Calculated properties

hexagonal MgB2 / PET-OMAD-S (machine-learned potential) / average volume per atom: 9.5 Å^3/atom [experiment: volume = 9.68 Å³/atom (diffraction)]
Ga4In2PAs5 in Pmm2, no. 25 / GFN1-xTB (tight binding) / average volume per atom: 24.2 Å^3/atom
PtMn3 in Pm-3m, no. 221, +3% (110) biaxial strain / PET-OMat-S (machine-learned potential) / average volume per atom: 13.6 Å^3/atom
Ga3PAsSb in Cm, no. 8 / PBEsol / average volume per atom: 23.7 Å^3/atom
3R-NbS2 / r²SCAN+D3(BJ)-ATM / average volume per atom: 19.7 Å^3/atom
BeSr2P2 in Cmc2_1, no. 36 / r2SCAN / average volume per atom: 24.8 Å^3/atom
CaO3 in Aea2 / LDA / average volume per atom: 11.3 Å^3/atom
Mg2Ru2O8ClF in Cm / HSE06 (remark: doubtful: it relaxed to a cell whose proportions differ from the given one's by over 8%) / average volume per atom: 17.3 Å^3/atom
GaSiO3 in P-31m, no. 162 / PBEsol+D3(BJ) / average volume per atom: 11.4 Å^3/atom
Al2Ru2LaB in P4/mmm, no. 123 / r2SCAN / average volume per atom: 16.8 Å^3/atom [experiment: volume = 16.73 Å³/atom (295 K, diffraction)]
AlIn6P7 in I-4m2, no. 119 / PET-MAD-S 1.6 (machine-learned potential) / average volume per atom: 24.9 Å^3/atom
SrCa2LiN in P4/mmm / PET-OMAD-S (machine-learned potential) / average volume per atom: 25.7 Å^3/atom